Calculated properties

Ag2Hg3Ga2S2Cl6 [P-1] by HSEsol => E<sub>form</sub> -0.75 eV atom⁻¹
C<sub>3</sub>Mo<sub>4</sub>N<sub>3</sub>Ta<sub>2</sub> [P-62m] by r2SCAN => E<sub>form</sub> -0.61 eV atom⁻¹
aluminum orthotantalate [P2/c] by r2SCAN => E<sub>form</sub> -3.20 eV atom⁻¹
Li<sub>2</sub>MgSbScSn [P3m1] by HSE06 => E<sub>form</sub> -0.61 eV atom⁻¹
Pr4TmPb3Ge [Cmc21] by r2SCAN => E<sub>form</sub> -0.81 eV atom⁻¹
AlInSb<sub>2</sub> [P-4m2] by r2SCAN+rVV10 => E<sub>form</sub> -0.21 eV atom⁻¹
WMoSe3S [P3m1] by rev-vdW-DF2 => E<sub>form</sub> -0.68 eV atom⁻¹
CaY3O2N2 [I4/mmm] by r2SCAN => E<sub>form</sub> -2.56 eV atom⁻¹
C54 titanium disilicide [Fddd] by r2SCAN => E<sub>form</sub> -0.52 eV atom⁻¹ [experiment: formation enthalpy = -42.9 kcal/mol, or -0.62 eV/atom (orthorhombic)]
TbTe [Fm-3m] by r2SCAN+rVV10 => E<sub>form</sub> -1.57 eV atom⁻¹ [experiment: formation enthalpy = -340 kJ/mol (powder, 298 K, EMF of concentration cells)]
Sr3PbMg2Mo2O12 [P42/n] by PBEsol => E<sub>form</sub> -2.52 eV atom⁻¹
CdCuRb<sub>4</sub>SbSn [Pmma] by r2SCAN => E<sub>form</sub> -0.33 eV atom⁻¹
F<sub>8</sub>In<sub>2</sub>Zn<sub>3</sub> [C2/m] by r2SCAN+rVV10 => E<sub>form</sub> -2.33 eV atom⁻¹
beta-cuprous thiocyanate [R3m] by HSE06 => E<sub>form</sub> 0.13 eV atom⁻¹
Br<sub>5</sub>Cu<sub>2</sub>In<sub>6</sub>O<sub>5</sub> [Cmcm] by r2SCAN => E<sub>form</sub> -1.18 eV atom⁻¹
Cu<sub>2</sub>Ge [Pnma] by r2SCAN => E<sub>form</sub> 0.12 eV atom⁻¹
La3MgS4 [R-3m] by r2SCAN => E<sub>form</sub> -2.17 eV atom⁻¹
Dy<sub>2</sub>MgSi<sub>2</sub> [P4/mbm] by r2SCAN => E<sub>form</sub> -0.79 eV atom⁻¹
La<sub>6</sub>Ni<sub>6</sub>P<sub>17</sub> [I-43m] by r2SCAN => E<sub>form</sub> -1.04 eV atom⁻¹
Cd<sub>3</sub>O<sub>4</sub>Sr [R-3c] by PBE0 => E<sub>form</sub> -1.45 eV atom⁻¹
hafnium tungstate [P-31c] by r2SCAN+rVV10 => E<sub>form</sub> -2.68 eV atom⁻¹
MgNa<sub>2</sub>Nb<sub>4</sub>O<sub>8</sub> [P2/m] by r2SCAN => E<sub>form</sub> -2.59 eV atom⁻¹
tungstia [Cc] by PBE0 => E<sub>form</sub> -2.11 eV atom⁻¹ [experiment: WO3 (P21/c): formation enthalpy = -2.184 eV/atom (single crystal, 298.15 K, bomb calorimetry)]
LaGdCuTiO6 [P-1] by r2SCAN+U => E<sub>form</sub> -3.10 eV atom⁻¹